Calculations on nickel diselenide (NiSe₂) (space group P3̄m1) with LDA yield a density of states N(E) averaged over approximately E_F ± 0.2 eV of 0.458 states/eV per atom and a ⟨v_F⟩ of 5.652 10⁵ m/s.

With GGA-PBEsol, we obtain for VTaC (space group R3m) a density of states N(E) averaged over approximately E_F ± 0.2 eV of 0.743 states/eV per atom, a ⟨v_F⟩ of 2.767 10⁵ m/s, an orientationally averaged unscreened plasma frequency of 3.594 eV, a basal-plane Drude plasma energy ħω_p of 3.452 eV, a ħω_p,c of 3.863 eV and an orientationally averaged ρλ figure of merit of 11.83 10⁻¹⁶ Ω m².

With N12, we obtain for CuHg₂GaTe₃S (space group Cm) (+3.6% biaxial strain in the (001) plane) (remark: without LO-TO splitting) an ω_max(Γ) of 285 cm⁻¹.

With GGA-PBEsol, we obtain for AuSn (space group P6/mmm) (on the lattice of CuSn) a lowest q = 0 optical phonon frequency ν_opt (minus sign if imaginary) of -100.5 cm⁻¹.

With PET-OMat-S (machine-learned potential), we obtain for ordered SrS₀.₂₅Se₀.₇₅ (space group Cmmm) a formation energy of -2.08 eV/atom.

In the lab, PbHfO3 (perovskite, Pbam) shows a band gap of 3.4 eV (optical measurement). With LDA (VWN), we obtain for lead hafnate (PbHfO₃) (space group R3c) a calculated bandgap of 2.95 eV.

With GGA-PBEsol, we obtain for Ag2Au4In (space group Cm) a V/N of 17.4 Å3/atom.

With rVV10, we obtain for LiBiOSe (space group P4/nmm) a CBM effective mass of 0.28 m0.

Calculations on lead tetrachloride (PbCl₄) (space group C2/c) (at 3 GPa) with HSE06+D3(BJ) yield a calculated bandgap of 2.82 eV.

Calculations on LuAg2In (space group I4/mmm) with HSE yield a density of states N(E) averaged over approximately E_F ± 0.4 eV of 0.277 states/eV per atom.

With GGA-PBEsol, we obtain for K₂YBiS₄ (space group P2/m) a G_H of 27.05 GPa, a Hill Young's modulus E_H of 67.45 GPa, a polycrystalline Poisson's ratio ν (Hill average) of 0.247, a longitudinal wave velocity of the polycrystalline aggregate of 4.455 km/s and a S-wave velocity of the polycrystalline material of 2.583 km/s.

With AM05, we obtain for LaZnGa (space group P6₃/mmc) a formation energy of -0.52 eV/atom.